## Bi2O3 (bismuth(III) oxide) (#60), (010) surface, 5.2 Å thick layer
LDA results
theoretical band gap: 2.82 eV
observed: bulk Bi2O3 (phase not stated): band gap = 2.8 eV (300 K, direct)

## Zn7Ga3 (#2)
HSE06 results
theoretical band gap: 0.00 eV

## LaZnSi(11-20) slab (#187), 16.7 Å thick layer
r²SCAN+SOC results
theoretical band gap: 0.00 eV

## Zr2NiCu (P21/m)
vdW-DF3-opt2 results
theoretical band gap: 0.00 eV

## Cu2In3Ga3P4S4 (#23)
HSE06 results
theoretical band gap: 1.49 eV

## GaAl2N3 (#12)
HSEsol results
theoretical band gap: 4.23 eV
observed: GaAl2N3 (alloy, P63mc): band gap = 4.87 eV (film, optical transmittance and reflectance)

## Mn5Cr3Co4Ge4 (#215)
r²SCAN results
theoretical band gap: 0.00 eV

## Hg2PoTe (#123)
HSE06 results
theoretical band gap: 0.00 eV

## RbTlI2 (R-3m), (10-10) surface, 5.8 Å film
N12-SX results
remark: doubtful: a label or description may not fit the structure that was computed
theoretical band gap: 3.50 eV

## HfRh2Al5(100) slab (#139), 10.1 Å thick layer
PBEsol results
theoretical band gap: 0.00 eV

## CoAl6Ge2(10-10) slab (#189), 23.0 Å thick layer
r²SCAN results
theoretical band gap: 0.00 eV

## Hf4CN3 (P-3m1), (10-10) surface, 5.5 Å film
HSE06 results
theoretical band gap: 0.00 eV

## YIrSi(010) slab (#62), 8.4 Å thick layer
r²SCAN+SOC results
theoretical band gap: 0.00 eV
observed: bulk YIrSi (Pnma): band gap = 0 eV (a metal, no gap)

## Fe13Si2(100) slab (#12), 11.3 Å thick layer
HSEsol results
theoretical band gap: 0.00 eV

## Mg2Tl (P-62m), (10-10) surface, 21.1 Å film
PBEsol results
theoretical band gap: 0.00 eV

## ZrTiGe(001) slab (#139), 14.8 Å thick layer
HISS results
theoretical band gap: 0.00 eV

## SrCa3Sn2O8 (#38)
HSE06 results
theoretical band gap: 4.57 eV

## TiNb8 (#12)
PBEsol results
theoretical band gap: 0.00 eV

## RbLaS2(11-20) slab (#166), 4.3 Å thick layer
PBEsol results
theoretical band gap: 2.89 eV
observed: RbLaS2 (R-3m): band gap = 3.84 eV (doped, band edge in photoluminescence excitation)

## RuNiCuAl2(100) slab (#107), 8.9 Å thick layer
HSE06 results
theoretical band gap: 0.00 eV

## Sc2Mn2CSi2(100) slab (#139), 3.8 Å thick layer
HSE06 results
theoretical band gap: 0.00 eV

## U2Ru2Sn(100) slab (#127), 11.2 Å thick layer
HSE06 results
theoretical band gap: 0.00 eV

## Ir2In3(0001) slab (#164), 16.5 Å thick layer
v2-sregTM results
theoretical band gap: 0.00 eV

## Cu2ZnGeS2Se2(010) slab (#31), 13.2 Å thick layer
HSE06 results
theoretical band gap: 1.78 eV
observed: Cu2ZnGeS2Se2 (alloy, I-4): band gap = 1.69 eV (film, external quantum efficiency edge)

## ordered AlSb0.75P0.25 (#215)
HSE06 results
theoretical band gap: 1.46 eV

## Fe5Ga(100) slab (#65), 5.9 Å thick layer
HSE12 results
theoretical band gap: 0.00 eV

## SnPtO4 (C2/m), sheet, 1 layer
LDA results
theoretical band gap: 2.05 eV

## Ni3Sn2 (#166)
r²SCAN+rVV10 results
theoretical band gap: 0.00 eV

## Sc4Co2Cu(0001) slab (#166), 7.0 Å thick layer
r²SCAN results
theoretical band gap: 0.00 eV

## Hf6InN (#148)
LDA results
theoretical band gap: 0.00 eV

## Mg4CuIn (C2/c), (010) surface, 12.4 Å film
HSE06 results
theoretical band gap: 0.00 eV

## TiSiO4 (titanium orthosilicate) (#113)
HSE06 results
theoretical band gap: 3.40 eV